DFT results

Calculations on TiSi$_{3}$NbC$_{5}$ (space group #156) (+0.5% uniaxial deformation along [0001]) with r2SCAN meta-GGA yield a volume per atom of 12 Å³ per atom.
Calculations on BaPtIrSi2 (space group I-4m2) with SCAN+rVV10 yield a volume per atom of 20 Å³ per atom.
As measured, GaNbO4 (C2) has a volume of 12.59 Å³/atom (diffraction). Calculations on gallium orthoniobate (space group #12) with MACE-MPA-0 (machine-learned potential) yield a volume per atom of 13 Å³ per atom.
Calculations on Ag7Cu (space group Fm-3m) with SevenNet-0 (machine-learned potential) yield a volume per atom of 17 Å³ per atom.
Calculations on MnAl$_{2}$Si (space group #194) with DFT (PBEsol) yield a volume per atom of 14 Å³ per atom.
Calculations on IrHgTe4 (space group P2/m) with SevenNet-0 (machine-learned potential) yield a volume per atom of 30 Å³ per atom.
Calculations on Li$_{2}$CdSn (space group #216) with SevenNet-0 (machine-learned potential) yield a volume per atom of 20 Å³ per atom.
With rev-vdW-DF2, we obtain for Ga$_{3}$B$_{4}$N$_{4}$P$_{3}$ (space group #160) (at a pressure of 4.5 GPa) a volume per atom of 11 Å³ per atom.
With HSE06 hybrid DFT, we obtain for HgZn$_{4}$S$_{4}$Te (space group #44) a volume per atom of 23 Å³ per atom.
With PET-OMAD-S (machine-learned potential), we obtain for GaVS4 (space group Pnc2) a volume per atom of 17 Å³ per atom.
Calculations on Fe4C2AsSe (space group P-6m2) with GAM (remark: doubtful: it relaxed to a cell whose proportions differ from the given one's by over 8%) yield a volume per atom of 11 Å³ per atom.
With r2SCAN meta-GGA, we obtain for Ta$_{4}$Nb$_{3}$W (space group #123) (+1.6% uniaxial deformation along [100]) a volume per atom of 18 Å³ per atom.
With r²SCAN-L, we obtain for Pd9Ni2Au (space group P4/mmm) a volume per atom of 15 Å³ per atom.
With HSE06 hybrid DFT, we obtain for CsRbAg$_{6}$Te$_{4}$ (space group #12) (-0.8% uniaxial deformation along [001]) a volume per atom of 40 Å³ per atom.
With PET-OMAD-S (machine-learned potential), we obtain for In$_{5}$GaN$_{2}$As$_{4}$ (space group #8) (-1% biaxial strain parallel to (010)) a volume per atom of 22 Å³ per atom.
Calculations on Cs2SnCl4I2 (space group I4/mmm) with MACE-MPA-0 (machine-learned potential) yield a volume per atom of 39 Å³ per atom.